Task: estimate the PBEsol result for MoCo3 (#123).
Answer: volume 11.5 Å³/atom
Experimentally, MoCo3 (P63/mmc) has a volume of 11.69 Å³/atom (diffraction).

Q: What does MACE-MPA-0 (machine-learned potential) give for RuPtPdCu (#216)?
A: The energy of formation is 0.22 eV/atom.

Q: What does r2SCAN give for Fe4MnCoPt4Ni2 (P4mm)?
A: The calculated band gap is 0.00 eV.

Task: estimate the HSE06 result for HgCd2SSe2 (#44).
Answer: density 6.096 g/cm³, mean distance to the nearest neighbour 2.612 Å, lattice constant a 4.295 Å, lattice constant b 4.294 Å, lattice constant c 18.18 Å and mean distance from the Hg site to its 4 nearest neighbours 2.623 Å

Q: What does HSE06 give for CaAgPb2 (#129)?
A: The shear modulus (Hill average) is 11.01 GPa, the Young's modulus (Hill average) is 30.38 GPa, the elastic constant C11 is 55.23 GPa, the elastic constant C12 is 36.08 GPa, the elastic constant C13 is 35.19 GPa and the elastic constant C33 is 54.22 GPa.

Q: What does PET-OMAD-S (machine-learned potential) give for ordered Ti0.5Zr0.5Al2 (#216)?
A: The energy of formation is -0.43 eV/atom.

Q: What does RS-DDH give for AuTaBr6 (#148) (pressure: 4 GPa)?
A: The calculated band gap is 1.35 eV.

Task: estimate the PBEsol result for arsenopyrite-type iridium pernitride (uniaxial strain ε = +1% along [010]).
Answer: volume 9.2 Å³/atom

Task: estimate the r2SCAN result for brannerite-type ZnV2O6 (C2/m) (+1% uniaxial strain along [001]).
Answer: volume 11.0 Å³/atom
As measured, unstrained ZnV2O6 (C2) has a volume of 11.07 Å³/atom (diffraction).

Q: What does GW (G₀W₀@r²SCAN) give for MoO3 (molybdenum trioxide) (#63) (uniaxial strain ε = +1% along [100])?
A: The calculated band gap is 0.67 eV.
When unstrained MoO3 (Pnma) is measured, the band gap is 2.8 eV (powder, diffuse reflectance).

Task: estimate the PBEsol+DMFT result for Mn2BiSb3 (#42) (lattice parameters set to Ti2BiSb3 values).
Answer: calculated band gap 0.00 eV

Q: What does optPBE-vdW give for Bi2Se3 (bismuth selenide) (#11)?
A: The onset of strong absorption (10 per μm) is 1.541 eV, the reflectance at 589 nm is 53.14 %, the refractive index at 589 nm is 5.714, the extinction coefficient at 589 nm is 1.924, the refractive index at 193 nm is 0.881 and the extinction coefficient at 193 nm is 1.242.